DFT results

At the G0W0 with spin-orbit coupling level, BaNb2V2O11 (space group R-3m) shows a calculated band gap E_g of 3.87 eV. At the HSE06 level, P4Se3S3 (space group Pmc2_1) shows a calculated band gap E_g of 0.81 eV. According to HSE06, Hg3Cd8CrTe12 (space group P1) has a calculated band gap E_g of 0.96 eV. According to HSE06, Sc2AsSe (space group P6_3/mmc) has a calculated band gap E_g of 0.00 eV. At the HSE06 level, Ca3Ga4O9 (space group P-1) shows a calculated band gap E_g of 4.69 eV. At the r2SCAN level, Sc4ZrN5 (space group C2/m) shows a calculated band gap E_g of 0.00 eV. At the HSE06 level, MgZn3S4 (space group P-43m) shows a calculated band gap E_g of 3.51 eV. In the lab, Zn0.75Mg0.25S (alloy, P63mc) shows a band gap of 3.95 eV (film, 300 K, optical transmission). At the HSE06 level, Ag16In15RuTe24Se8 (space group P1) shows a calculated band gap E_g of 0.78 eV. At the r2SCANh level, Cu16In7Al8BSe16S16 (space group P1) shows a calculated band gap E_g of 1.75 eV. According to HSE06, AlSb3O6 (space group Cmc2_1) has a calculated band gap E_g of 4.09 eV. According to r2SCAN, η-carbide-type Zr4Pd2O has a calculated band gap E_g of 0.00 eV. Experiment gives it a band gap of 0 eV (a metal, no gap). At the r2SCAN level, HfZr9In2 (space group Amm2) shows a calculated band gap E_g of 0.00 eV. According to HSE06, Bi16GeO19(SO3)7 (space group P1) has a calculated band gap E_g of 3.74 eV. According to HSE06, CaPbO2 (space group Pmmn) has a calculated band gap E_g of 1.51 eV. According to G0W0 with spin-orbit coupling, K3BiSe3 (space group P213) has a calculated band gap E_g of 3.21 eV. At the HSE06 level, KZnSb (space group P63/mmc) shows a calculated band gap E_g of 1.42 eV. According to r2SCAN, ThHf3N5 (space group Cmcm) has a calculated band gap E_g of 0.00 eV. According to HSE06, RbTlO (space group C2/m) has a calculated band gap E_g of 1.96 eV. At the r2SCANh level, Cu8In7GaSe8S8 (space group C2) shows a calculated band gap E_g of 0.99 eV. According to r2SCAN+rVV10, Bi13O20 (space group P23) has a calculated band gap E_g of 0.83 eV. According to an optimally tuned hybrid with spin-orbit coupling, Ag2ZnSiS4 (space group Pc) has a calculated band gap E_g of 3.46 eV. Measurements on Ag2ZnSiS4 (Pc) find an optical gap of 3.28 eV. According to HSE06, Cd3ZnTe4 (space group I-42m) has a calculated band gap E_g of 1.64 eV. According to HSE06, SiO2 (space group I-42d) has a calculated band gap E_g of 7.86 eV. Experimentally, SiO2 (phase not stated) has a band gap of 9.0 eV (indirect). At the HSE06 level, CaPb7Ti8O24 (space group Pm-3m) shows a calculated band gap E_g of 2.70 eV. At the evGW0 level, AgAsO3 (space group R-3) shows a calculated band gap E_g of 2.74 eV. At the HSE06 level, Cs2GeTe4 (space group Pnma) shows a calculated band gap E_g of 1.00 eV. At the HSE06 level, Sb2SiTe4 (space group R-3m) shows a calculated band gap E_g of 0.57 eV. According to DD-r2SCANH with spin-orbit coupling, GaAlN2 (space group P3m1) has a calculated band gap E_g of 4.95 eV. At the HSE06 level, Pb15TaTe24 (space group P1) shows a calculated band gap E_g of 0.45 eV. According to r2SCAN+rVV10, La4In2N (space group I4/mmm) has a calculated band gap E_g of 0.00 eV. According to HSE06, Sr2Cu2ZrSe5 (space group C2/m) has a calculated band gap E_g of 0.60 eV. At the GW (G0W0 from r2SCAN) level, InSiTe3 (space group P-31m) (start: r²SCAN) shows a calculated band gap E_g of 1.06 eV.